DFT results

omega-niobium, uniaxially strained by +1.5% along [1-100]
functional: HSE06
density of states within about 0.2 eV of the Fermi level: 0.851 states/eV per atom
mean Fermi velocity: 5.391 10⁵ m/s
energy relative to the unstrained cell: 2.730 meV/atom
uniaxial stress, positive in tension: 3.121 GPa

CaIrO3-type magnesium metagermanate
functional: PBEsol
remark: without LO-TO splitting
highest zone-center phonon: 725 cm⁻¹
experimental value: MgGeO3 (R-3): highest zone-centre phonon 722 cm⁻¹ (powder, Raman and infrared spectroscopy)

trigonal RbHgGaF6 (P312)
functional: SevenNet-0 (machine-learned potential)
lowest optical phonon at the zone centre (negative if imaginary): 41.00 cm⁻¹

hexagonal RbZnP (P63/mmc)
functional: LDA
remark: doubtful: it includes the strain energy of another functional's geometry
formation energy: -0.44 eV per atom